Calculated properties

nickel(II) sulfide (NiS) [Fm-3m], -0.5% biaxial strain in the (001) plane by CHGNet 0.3.0 (machine-learned potential) -> strain energy 1.615 meV atom⁻¹, mean in-plane stress σ_∥ (positive = tensile) -3.756 GPa
NaBa2Ta3O10 [P4/mmm] by SevenNet-l3i5+D3(BJ) (machine-learned potential) -> cell volume per atom 15.4 Å^3/atom
InGaSb2 [P3m1] by GGA-PBEsol -> wavenumber of the lowest-lying optical phonon at the Brillouin zone centre (negative if imaginary) 30.78 cm^-1
MnFeNi [Imm2] by TPSS (remark: doubtful: the average over energy may be far from the value at the Fermi level itself, and can even change the other way) -> DOS within ~0.2 eV of E_F 1.456 states/eV per atom
GeBiInTe4 [I-4m2] by rev-vdW-DF2 -> DOS within ~0.2 eV of E_F 0.379 states/eV per atom
ScCu2GaO4 [P-3m1], -1.6% uniaxial strain along [0001] by GGA-PBEsol -> lattice parameter a 3.111 angstrom, cell parameter along the c axis 11.21 angstrom, density 5.403 g/cm^3, mean NN distance 1.869 angstrom, minimum first-shell distance around Ga 2.029 angstrom, distance from gallium to the furthest atom in its first coordination sphere 2.029 angstrom
Hf4VC5 [R-3m] by SevenNet-l3i5 (machine-learned potential) -> wavenumber of the lowest-lying optical phonon at the Brillouin zone centre (negative if imaginary) 79.15 cm^-1
Ga4N3As [Amm2], at 1.5 GPa by PET-OMat-S (machine-learned potential) -> cell volume per atom 14.2 Å^3/atom
Ga4As3P [Cm], -1% biaxial strain in the (001) plane by GGA-PBEsol -> hole eff. mass (directional harmonic avg.) 0.142 m_0, strain energy 2.103 meV atom⁻¹, mean in-plane stress σ_∥ (positive = tensile) -1.445 GPa
In4Ga4Se6TeS [Amm2], +1% uniaxial strain along [010] by GGA-PBE -> lattice parameter a 6.423 angstrom, cell length b 11.72 angstrom, cell parameter along the c axis 11.59 angstrom, density 5.223 g/cm^3, mean NN distance 2.630 angstrom, minimum first-shell distance around S 2.332 angstrom
VCoSi [F-43m], +1% uniaxial strain along [001] by PET-OMat-S+D3(BJ) (machine-learned potential) (remark: without LO-TO splitting) -> maximum zone-center phonon frequency (no LO-TO splitting) 374 cm^-1
cubic indium nitride by PET-OMAD-S+D3(BJ) (machine-learned potential) -> K_0 138 GPa; vs experimental value: InN (P63mc): bulk modulus 126 GPa (powder)